formula & symmetry & case & theory & remark & result & experiment \\
\hline
LiH$_2$I & No. 11 & - & r2SCAN+D4 & - & theoretical minimum direct energy gap 5.425 eV & - \\
Tl$_2$HgSiSe$_4$ & No. 121 & -1.5% biaxial strain in the (100) plane & MN12-SX & - & theoretical minimum direct energy gap 1.818 eV & - \\
MgZnO$_2$ & No. 59 & +1.5% biaxial strain in the (100) plane, other dimensions held & B1WC & - & theoretical minimum direct energy gap 4.197 eV & MgZnO2 (alloy, P63mc): band gap 4.5 eV (film) \\
HgGeF6 & R-3 & - & r2SCAN+rVV10 & - & theoretical minimum direct energy gap 3.504 eV & - \\
lithium antimonide (Li$_3$Sb) & No. 225 & - & GW (G0W0 from PBE) & - & theoretical minimum direct energy gap 3.237 eV & Li3Sb (Fm-3m): smallest direct gap 3.1 eV (film, optical) \\
MgAlPSe & No. 160 & - & PBEsol & - & theoretical minimum direct energy gap 2.405 eV & - \\
SrCu$_2$SiS$_4$ & No. 121 & - & PBE0 & - & theoretical minimum direct energy gap 3.239 eV & SrCu2SiS4 (P31): smallest direct gap 3.4 eV (powder, diffuse reflectance) \\
Ca$_2$MgS$_3$ & No. 164 & - & GW (G0W0 from LDA) & - & theoretical minimum direct energy gap 5.079 eV & - \\
K$_3$ClBr$_2$ & No. 164 & - & DD-r2SCANH & - & theoretical minimum direct energy gap 7.797 eV & - \\
CsBaSb & No. 129 & - & PBEsol & - & theoretical minimum direct energy gap 1.014 eV & - \\
Cs$_2$KOBr & No. 123 & - & HSE06 & - & theoretical minimum direct energy gap 1.532 eV & - \\
Na$_2$Pt$_3$Se$_4$ & No. 69 & - & HSE06 & - & theoretical minimum direct energy gap 1.454 eV & - \\
γ-C2S & No. 62 & - & B1WC & - & theoretical minimum direct energy gap 5.897 eV & - \\
In2Al2P3Sb & Pmm2 & - & Hartree-Fock & - & theoretical minimum direct energy gap 6.200 eV & - \\
Cu$_2$HgGeSe$_2$Te$_2$ & No. 42 & - & HISS & doubtful & theoretical minimum direct energy gap 0.619 eV & - \\
Ca$_3$PbS$_4$ & No. 123 & at 6 GPa & DD-RSH-CAM & - & theoretical minimum direct energy gap 1.562 eV & - \\
Ge$_2$Zn$_3$O$_5$ & No. 8 & - & GW (G0W0 from HSE06) & - & theoretical minimum direct energy gap 3.932 eV & - \\
Na$_2$CuAs & No. 63 & +2% uniaxial strain along [001], other dimensions held & HSE06 & - & theoretical minimum direct energy gap 1.333 eV; strain energy 1.533 meV/atom; σ (uniaxial, tension positive) 1.124 GPa & - \\
SeOCl$_2$ & No. 11 & - & DD-r2SCANH & - & theoretical minimum direct energy gap 5.897 eV & - \\
Zn5S2SeTe2 & Cm & +1% biaxial strain in the (001) plane & r2SCAN+rVV10 & - & theoretical minimum direct energy gap 1.559 eV & - \\
InAl4Sb5 & Imm2 & +3% biaxial strain in the (001) plane, other dimensions held & HSE06 & - & theoretical minimum direct energy gap 1.228 eV & - \\
rhombohedral BaTiO3 & R3m & +1.5% uniaxial strain along [11-20], other dimensions held & DD-PBE0 & - & theoretical minimum direct energy gap 4.242 eV & unstrained BaTiO3 (tetragonal, P4mm): smallest direct gap 3.05 eV (single crystal, 298 K, from k^2 extrapolation, optical absorption edge) \\
Cd$_2$YBiO$_6$ & No. 146 & - & HISS & - & theoretical minimum direct energy gap 3.734 eV; harmonic mean of the directional hole effective masses 3.345 mₑ & - \\
TiSiC$_2$ & No. 156 & at 3 GPa & DD-r2SCANH & - & theoretical minimum direct energy gap 1.546 eV & - \\